Simulation summary

| formula | space group | case | theory | remark | result | lab value |
|---|---|---|---|---|---|---|
| ZnRuSr | #187 | - | MS2 | - | V/N 22.5 Å³/atom | - |
| WRu3Cu2 | P4/mmm | - | DFT (r2SCAN) | - | density 12.69 g/cc; avg. NN distance r_NN 2.610 Å; unit-cell edge length a 2.748 Å; c 10.64 Å; mean Ru-site bond distance (CN = 12) 2.670 Å | - |
| Cd4BeSeTe4 | #44 | - | hybrid DFT (HSE06) | - | frequency of the lowest Γ-point optical mode (negative values denote imaginary frequencies) 27.15 cm-1 | - |
| TaMoO4 | #113 | - | CHGNet 0.3.0 (machine-learned potential) | doubtful: it relaxed to a cell whose proportions differ from the given one's by over 8% | bulk modulus 175 GPa | - |
| In6CdZn2Y3 | #12 | -1% [010] uniaxial strain | DFT (r2SCAN) | - | longest Y bond length in the first coordination shell 3.229 Å; mean ε_trans 0.216 % | - |
| Hf3TiRh4P4 | P-43m | - | DFT (PBEsol) | - | m_e* 0.53 m₀ | - |
| InGa2B2As5 | R3m | at 6 GPa | PET-OMat-S (machine-learned potential) | - | frequency of the lowest Γ-point optical mode (negative values denote imaginary frequencies) 26.47 cm-1 | - |
| VNa3O8 | #121 | - | DFT (PBEsol) | - | E_form -1.30 eV/atom | - |
| CsSnI3 (caesium tin iodide) | #140 | - | DFT (r2SCAN) | - | V/N 47.5 Å³/atom | CsSnI3 (Pnma): volume = 43.59 Å³/atom (300 K, diffraction) |
| La2NCl | #166 | - | hybrid DFT (HSE06) | - | computed bandgap 0.00 eV | - |
| MgTe (magnesium telluride) | #166 | +1% [11-20] uniaxial strain | r2SCAN+D3(BJ) | - | frequency of the lowest Γ-point optical mode (negative values denote imaginary frequencies) 63.13 cm-1 | - |
| MgV2O6 | C2/m | - | DFT (r2SCAN) | - | frequency of the lowest Γ-point optical mode (negative values denote imaginary frequencies) 106.7 cm-1 | - |
| GaTa2Si | #160 | - | hybrid DFT (HSE06) | - | frequency of the lowest Γ-point optical mode (negative values denote imaginary frequencies) 124.1 cm-1 | - |
| AgAlS2 (silver thioaluminate) | #156 | - | DFT (PBEsol) | - | computed smallest direct gap 1.873 eV | AgAlS2 (chalcopyrite, I-42d): band gap = 3.13 eV |
| Al2Cd2ZnSe6 | #1 | - | v2-sregTM | - | m_e* 0.18 m₀ | - |
| SnTi2O6 | #162 | - | rigid-ion Morse (force field) | - | frequency of the lowest Γ-point optical mode (negative values denote imaginary frequencies) 200.1 cm-1 | - |